| compound | space group | system | measured | method | remark | result |
|---|---|---|---|---|---|---|
| SiGe | P-6m2, No. 187 | at 1.5 GPa | - | DFT-PBEsol | - | volume per atom 20.9 Å³/atom |
| delta-AuSn | P63/mmc, No. 194 | +1% uniaxial strain along [0001], other dimensions held | unstrained AuSn (B8_1, P63/mmc): band gap = 0 eV (a metal, no gap) | DFT (r2SCAN) | - | calculated E_gap 0.00 eV |
| intermetallic Fe2Co | P-3m1, No. 164 | - | - | DFT (LDA) | - | net magnetic moment μ 2.18 μB/atom |
| Zr2Pt2GeSn | R3m, No. 160 | - | - | MN15 | - | calculated E_gap 2.42 eV |
| MgZn4SeTe4 | Imm2 | - | - | MACE-MPA-0 (machine-learned potential) | - | volume per atom 29.3 Å³/atom |
| Zn3In2O6 | R3m | +3% biaxial strain in the (0001) plane, other dimensions held | unstrained Zn3In2O6 (lamellar, wurtzite-type ZnO slabs interspersed with InO3 lamella, R-3m): band gap = 2.6 eV | DFT-PBEsol | - | calculated smallest valence-to-conduction band gap at the same k-point 0.527 eV |
| β1-Ni3Si | - | - | - | rev-vdW-DF2 | - | volume per atom 10.6 Å³/atom |
| AsSeI | P21/m | - | - | DFT (LDA) | - | formation energy -0.35 eV/atom |
| Ba4Li3AgP4 (barium lithium silver phosphide) | Imm2, No. 44 | - | - | DFT (r2SCAN) | - | calculated E_gap 1.07 eV |
| intermetallic Ca2AgCd | P4/mmm, No. 123 | on the lattice of Ca2AgIn | - | DFT-PBEsol | - | calculated E_gap 0.00 eV |
| intermetallic Zr3Pt2RuZn3 | P-62m, No. 189 | - | - | r2SCAN+SOC | - | volume per atom 17.1 Å³/atom |
| Mg3ZnSi2S8 | R-3m | - | - | PET-OMat-S (machine-learned potential) | - | S-wave velocity of the polycrystalline material 3.815 km/s; elastic Debye temperature θD 474.9 K |
| Lu2C3N6 | R-3c, No. 167 | - | volume = 15.13 Å³/atom (293 K, diffraction) | rev-vdW-DF2 | - | volume per atom 15.2 Å³/atom |
| Al5As4Sb | I-4m2, No. 119 | - | - | PET-OMAD-S (machine-learned potential) | - | incompressibility 62 GPa |
| RbHgInF6 (rubidium mercury indium fluoride) | P312, No. 149 | - | - | hybrid DFT (HSE06) | without LO-TO splitting | ω_max(Γ) 472 1/cm |
| Hf3Se4Te2 | P-3m1 | - | - | rVV10 | - | lowest zone-centre optic mode frequency (negative when imaginary) 17.64 1/cm |
| TiSnO4 (titanium tin oxide) | I41/amd, No. 141 | - | - | DD-PBE0 | - | calculated smallest valence-to-conduction band gap at the same k-point 5.048 eV |
| Tl3SO4F | P-43m, No. 215 | on the lattice of Cs3SO4F | - | hybrid DFT (HSE06) | - | calculated E_gap 3.44 eV |
| LuAl2N3 (lutetium aluminum nitride) | Imm2, No. 44 | - | - | DFT (r2SCAN) | - | volumetric mass density 6.134 g/cm3; average nearest-neighbor distance 1.937 Å; cell parameter a 3.243 Å; lattice constant b 9.918 Å; c lattice constant 4.560 Å; mean Lu-site bond distance (CN = 4) 2.186 Å |
| LiGeP | R3m, No. 160 | - | - | DFT (r2SCAN) | - | volume per atom 23.1 Å³/atom |
| PNO2F6 | C2/m, No. 12 | - | - | rVV10 | - | lowest zone-centre optic mode frequency (negative when imaginary) 37.60 1/cm |
| Ti2Pt2S6TeSe | Cm | - | - | r2SCAN+D3(BJ) | - | calculated smallest valence-to-conduction band gap at the same k-point 0.714 eV |
| wurtzite InP | P63mc, No. 186 | +0.5% uniaxial strain along [1-100] | InP (P63mc): a = 4.142, c = 6.801 Å (nanostructure, X-ray diffraction); unstrained InP (zincblende, F-43m): density = 4.8 g/cm³ | DFT (r2SCAN) | - | cell parameter a 4.182 Å; c lattice constant 6.837 Å; volumetric mass density 4.692 g/cm3; average nearest-neighbor distance 2.556 Å; minimum distance from P to its nearest neighbors 2.556 Å; d_max from P to its first coordination shell 2.564 Å |
| intermetallic Fe3CoMn2 | P4/mmm, No. 123 | at 5 GPa | - | DFT (r2SCAN) | doubtful; without LO-TO splitting | ω_max(Γ) 321 1/cm |
| intermetallic Zr2NbAu | P4/mmm, No. 123 | - | - | TM | - | formation energy -0.26 eV/atom |
| AgAuS | P21/m | -2% biaxial strain in the (100) plane | - | SevenNet-l3i5+D3(BJ) (machine-learned potential) | - | energy difference ΔE with respect to the unstrained lattice 4.070 meV per atom; direction-averaged in-plane stress σip (positive for tension) -1.493 GPa |
| intermetallic Ti4W | I4/m, No. 87 | - | - | DFT-PBEsol | without LO-TO splitting | ω_max(Γ) 261 1/cm |
| intermetallic Y2HfIn3 | P4/mmm, No. 123 | on the lattice of Sc2HfIn3 | - | hybrid DFT (HSE06) | - | calculated E_gap 0.00 eV |
| KAg3Se2 | P-3m1 | - | - | DFT-PBEsol | - | incompressibility 15 GPa |
| intermetallic Ag4IrCu | I422, No. 97 | - | - | HSE12s | - | electronic density of states near the Fermi level (within about 0.2 eV) 0.244 states/eV per atom |
| Cd3ZnSe3Te | Cm, No. 8 | -1.5% uniaxial strain along [100] | - | DFT-PBEsol | without LO-TO splitting | ω_max(Γ) 201 1/cm |
| intermetallic Mg8Ni3Rh | C2/m, No. 12 | - | - | DFT (r2SCAN) | - | volume per atom 16.6 Å³/atom |